| Compound | Symmetry | System | Method | Remark | Result | observed |
|---|---|---|---|---|---|---|
| Ni3Sn4 | C2/m | +1.6% biaxial strain in the (010) plane | DFT (PBEsol) | - | density of states within about 0.2 eV of the Fermi level 0.398 states/eV per atom; energy relative to the unstrained cell 4.555 meV/atom; mean in-plane stress, positive in tension 2.598 GPa | - |
| MnBi | P63/mmc | - | AM05 | - | volume 21.7 Å³/atom | volume 24.50 Å³/atom (diffraction) |
| Cd$_{3}$S$_{2}$Se | No. 5 | - | MACE-MPA-0+D3(BJ) (machine-learned potential) | doubtful | bulk modulus 76 GPa | - |
| MoW$_{2}$O$_{9}$ | No. 65 | +2.4% isotropic strain within the (001) plane | DFT (PBE) | - | longest distance from O to its first shell of neighbours 1.957 Å; strain normal to the (001) plane -0.278 % | - |
| Fe$_{3}$TiN | No. 221 | - | rSCAN | doubtful | net magnetic moment 1.02 μB/atom | - |
| TaNbCN | P-6 | +2% uniaxial strain along [0001], other dimensions held | DFT (PBE) | - | density of states within about 0.4 eV of the Fermi level 0.355 states/eV per atom; energy relative to the unstrained cell 8.353 meV/atom; uniaxial stress, positive in tension 11.31 GPa | - |
| Ga$_{2}$InScO$_{6}$ | No. 146 | - | DFT (PBE) | - | mean electron effective mass 0.29 m_e | - |
| Cu2GaAlO4 | P-3m1 | - | WC | - | volume 10.5 Å³/atom | - |